Simulation summary

DFT (PBEsol) predicts that CrO₂ (Pnma) (nonmagnetic calculation) has a unit-cell parameter a of 9.197 Å, a b lattice parameter of 2.655 Å, a lattice constant c of 4.761 Å, a mass density of 4.798 g/cm^3 and a mean distance to the closest neighbouring atom of 1.817 Å. As measured, CrO2 (tetragonal, P42/mnm) has a density of 4.89 g/cm³ (298 K).
rev-vdW-DF2 predicts that GeO (Cmc21) (at 2 GPa) has a calculated lowest direct bandgap of 2.107 eV.
DFT-LDA predicts that Ag₄SeTe (Pc) (pressure: 1 GPa) (remark: doubtful: the gap is so narrow that the bands may be crossed or inverted) has a calculated lowest direct bandgap of 0.379 eV.
r2SCAN meta-GGA predicts that CdZnSSe (Pmm2) (+0.75% biaxial strain in the (100) plane) has a lowest optical-branch frequency at the BZ center (negative for an imaginary mode) of 62.51 cm-1.
DFT (PBE) gives Na₂LiS₃ (Amm2) a unit-cell parameter a of 5.245 Å, a b lattice parameter of 12.94 Å, a lattice constant c of 7.468 Å, a mass density of 1.954 g/cm^3 and a mean distance to the closest neighbouring atom of 2.472 Å.
DFT (PBE) predicts that Li₂Zn₂PAs (R3m) (+1.2% (0001) biaxial strain) has a unit-cell parameter a of 4.196 Å, a lattice constant c of 20.20 Å, a mass density of 4.052 g/cm^3, a mean distance to the closest neighbouring atom of 2.521 Å, a minimum first-shell distance around Zn of 2.475 Å and a distance from Zn to its farthest first-shell neighbor of 2.962 Å.
PET-OMat-S (machine-learned potential) predicts that CrFeB₄ (P-6m2) has an average volume per atom of 8 Å^3/atom.
r2SCAN meta-GGA gives Cu (Fm-3m) an average volume per atom of 11 Å^3/atom. Experiment gives it a volume of 11.79 Å³/atom (293 K, diffraction).
DFT (PBE) predicts that TiMoCN (Cm) (-3.6% (001) biaxial strain) has a calculated VBM–CBM gap of 0.0 eV.
HSE06@PBE gives MgZnSi₂O₆ (Cm) a calculated VBM–CBM gap of 3.8 eV.
DFT (PBE) gives Li₂TiMoO₆ (R3) a mass density of 4.065 g/cm^3, a mean distance to the closest neighbouring atom of 1.870 Å, a unit-cell parameter a of 5.108 Å, a lattice constant c of 13.76 Å and a mean Ti-site bond distance (CN = 6) of 2.016 Å.
DFT (PBEsol) gives PtFe (Pm-3m) (on the lattice of NiFe) a mean distance to the closest neighbouring atom of 2.431 Å and a mean Pt-site bond distance (CN = 8) of 2.431 Å.